DFT results

Li2MgPb (P6_3/mmc); PBEsol; cell volume per atom: 22.1 Å^3/atom [lab value: Li2MgPb (Fm-3m): volume 19.49 Å³/atom (diffraction)]
CsBi (P21/c); PBE; distance from bismuth to the closest atom in its first coordination shell: 3.069 angstrom; first-shell Bi bond distance (max.): 3.092 angstrom
IrCuF8 (Imm2), -2.25% strain along [100], no Poisson relaxation; PBE (remark: doubtful: the gap is so narrow that the bands may be crossed or inverted); calculated band gap: 0.07 eV
Ta3Ti2C3Si2 (R3m); PET-OMAD-S (machine-learned potential); wavenumber of the lowest-lying optical phonon at the Brillouin zone centre (negative if imaginary): 23.65 1/cm
K3TeF (Pm-3m), +2.4% equibiaxial strain in (001); PBEsol; hole effective mass (harmonic mean over directions): 0.650 mₑ; strain-induced change in total energy: 4.445 meV per atom; average of the two in-plane principal stresses (tension taken as positive): 1.086 GPa
hexagonal-diamond germanium, +2.4% equibiaxial strain in (0001); SevenNet-l3i5 (machine-learned potential); cell volume per atom: 24.6 Å^3/atom [lab value: unstrained Ge (Fd-3m): volume 22.63 Å³/atom (diffraction)]
Rb2PdF6 (Fm-3m), -3% equibiaxial strain in (001); PBEsol; total (electronic + ionic) dielectric constant: 5.4
TiWO5 (I4mm); PBE (remark: doubtful); hole effective mass (harmonic mean over directions): 1.415 mₑ
NbSSe (P-6m2); PBE+D3(BJ); lattice parameter a: 3.359 angstrom; c lattice constant: 11.83 angstrom; density ρ: 5.860 g/cm^3; mean nearest-neighbour distance: 2.530 angstrom
Nb2TiWO8 (Cm); r2SCAN; cell volume per atom: 12.7 Å^3/atom
In2Al3SbAs4 (Cm); r2SCAN; cell volume per atom: 26.1 Å^3/atom
Ca2CoAg (P4/mmm), +1% equibiaxial strain in (001); MACE-MPA-0 (machine-learned potential); cell volume per atom: 23.1 Å^3/atom
MnFePtCo5 (Pmmm), uniaxial strain ε = -2.4% along [001]; BLYP; magnetization M: 1.44 μ_B/atom
Ta2NbMoCo8 (P3m1), uniaxial strain ε = +0.8% along [0001]; PET-OMat-S (machine-learned potential); cell volume per atom: 12.5 Å^3/atom
WMo2AlN4 (Cm); MACE-MPA-0 (machine-learned potential); cell volume per atom: 11.9 Å^3/atom
TiTaSi2 (Pmm2); PBEsol; electronic density of states near the Fermi level (within about 0.2 eV): 0.553 states/eV per atom; mean Fermi speed: 4.943 10⁵ m/s